DFT results

DFT (r2SCAN) predicts that Li5Ni3O8 in P2/m, monoclinic (remark: the magnetic order is undecided) has a magnetic moment of 0.06 μB per atom.
DFT (r2SCAN) predicts that Cs2P4O11 in C2, monoclinic has a theoretical E_g^dir of 5.53 eV.
DD-RSH-CAM gives Na2LiAlF6 in P21/c, monoclinic a theoretical VBM–CBM gap of 15.01 eV.
r2SCAN+U predicts that NbV3O6 in R-3, rhombohedral has a ΔE_f of -2.59 eV atom⁻¹.
r2SCAN+rVV10 predicts that LaNCl in C2/m has a shear elastic modulus of 21.3 GPa and a Young modulus of 53.4 GPa.
DFT (r2SCAN) predicts that Zr3Mn2 in I4/mmm, tetragonal has a shear elastic modulus of 45 GPa and a Young modulus of 116 GPa.
r2SCAN+rVV10 predicts that MgSe in P42/mnm has an average volume per atom of 27.1 Å³ per atom.
DFT (r2SCAN) gives LaRhB in P213, cubic a ΔE_f of -0.55 eV atom⁻¹.
DFT (r2SCAN) predicts that ordered CsGe0.25Si0.75 in Cc, monoclinic has an average volume per atom of 40.1 Å³ per atom.
r2SCAN+rVV10 predicts that Cs2CuVS4 in Imm2, orthorhombic has a ρ of 3.75 g/cm3 and a cohesive energy of the solid of 4.12 eV atom⁻¹.
r2SCAN+D4 gives S2O3Br3Cl in P-1, triclinic a ΔE_f of -0.57 eV atom⁻¹.
DFT-PBE gives LaCo2As2 in I4/mmm, tetragonal a ΔE_f of -0.75 eV atom⁻¹.
DFT (r2SCAN) gives RbPN2 in Fd-3m, cubic a theoretical VBM–CBM gap of 3.37 eV.
DFT (r2SCAN) predicts that NaCaP in P-62m, hexagonal has a theoretical VBM–CBM gap of 1.75 eV.
DFT (r2SCAN) predicts that KNa2Mn3As3 in P4/nmm, tetragonal has a ρ of 3.99 g/cm3, an energy relative to competing phases of 4 meV atom⁻¹ and a cohesive energy of the solid of 3.05 eV atom⁻¹.
DFT (r2SCAN) gives ThFeAsN in P4/nmm a ΔE_f of -1.25 eV atom⁻¹.
DFT-PBE gives Na5HoTe4 in Pmmn, orthorhombic a ρ of 3.43 g/cm3.
DFT (r2SCAN) predicts that Ba2CuTcO6 in Fm-3m, cubic has an average volume per atom of 13.2 Å³ per atom.
GW (G0W0 from r2SCAN) gives KBaAsO4 in Pnma, orthorhombic a theoretical VBM–CBM gap of 7.22 eV.
PBE force theorem, mean field gives VBr2 in Pnn2 (transition: Néel) a Néel point from molecular-field theory with force-theorem exchange constants of 543 K.
PBEsol+DMFT at 600 K, paramagnetic gives CoSeO3·H2O in P21, monoclinic (double counting: following, kelvin: 600) a DMFT band gap in the paramagnetic phase of 4.2 eV, a maximum persistent local magnetic moment along one axis in the paramagnetic state (DMFT) of 2.9 μB and a largest instantaneous local magnetic moment along one axis from DMFT of 2.90 μB.
r2SCAN+U+rVV10 gives wurtzite cobaltous oxide in P63mc, hexagonal a largest atomic magnetic moment of 2.45 μB, a J_s of 0.00 T and an energy of the lowest non-ferromagnetic order relative to the ferromagnetic state of -58.8 meV per magnetic atom. Experimentally, CoO (Fm-3m) has an ordered moment of 3.864 μB (for Co, 100 K, neutron powder diffraction).
r2SCAN+D3 predicts that zirconium(II) iodide (ZrI2) in P31m, trigonal has a ρ of 5.78 g/cm3.
DFT (r2SCAN) gives Ni3Cu in R-3m, rhombohedral a ΔE_f of 0.03 eV atom⁻¹.
DFT (r2SCAN) predicts that K4Mn7As6 in P-4m2, tetragonal has a ΔE_f of -0.60 eV atom⁻¹.
r2SCAN+rVV10 gives potassium-intercalated graphite (KC8) a ΔE_f of -0.04 eV atom⁻¹. In experiments on KC8 (Fddd), the formation enthalpy is -0.0376 eV/atom (298 K).
r2SCAN with spin-orbit coupling predicts that KTlPb2S3 in Pm, monoclinic has a r2SCAN spin splitting at the valence band maximum of 41 meV, a Rashba parameter at the VBM (r2SCAN) of 0.23 eV Å, a uniaxial share of the spin texture around the valence band maximum, calculated with r2SCAN of 85 %, a r2SCAN overall share of valence-band-edge spins along a single axis of 85 % and a r²SCAN spin-splitting energy ΔE at the CBM of 23 meV.
DFT (r2SCAN) gives CeNb5O14 in P21/m, monoclinic an average volume per atom of 13.5 Å³ per atom.
DFT (r2SCAN) gives CsH4F5 in Fdd2 an average volume per atom of 14.4 Å³ per atom.
DFT (r2SCAN) gives kesterite-type CZGeSe a ΔE_f of -0.44 eV atom⁻¹.
hybrid DFT (HSE06) predicts that phenakite (beryllium orthosilicate) has a theoretical E_g^dir of 7.95 eV. When it is measured, the band gap is 8.5 eV (single crystal, 300 K, estimate from VUV reflection and luminescence excitation spectra).
DFT (r2SCAN) gives Rb2Pt3Se4 in Fmmm, orthorhombic a clamped-ion permittivity ε_∞ computed with the r2SCAN functional of 6.81.